Computed values

Compound  Symmetry  System  Method  Remark  Volume [Å³ per atom]  measured
MoSiGe  P3212  -  PBEsol  -  14.0  -
Fr2AsIBr4  I4mm  -  HSE06  -  44.7  -
SnSb2As  Pmm2  -  r²SCAN  -  28.0  -
Sn3Pt2S8Se2  P3m1  -1.5% uniaxial strain along [11-20]  rVV10  -  22.3  -
CdZrNi2 intermetallic  P4/mmm  -  LDA  -  14.9  -
tungsten molybdenum sulfide W2MoS6  Cm  +2.4% biaxial strain in the (001) plane  GFN1-xTB (tight binding)  doubtful: it relaxed to a cell whose proportions differ from the given one's by over 8%  17.8  -
epsilon-Ag3Sn  Pmmn  +0.75% uniaxial strain along [010]  HSE06  -  19.1  unstrained Ag3Sn (Pmmn): volume = 18.49 Å³/atom (diffraction)
CsBrF2  Pnnm  -  r²SCAN  -  27.8  -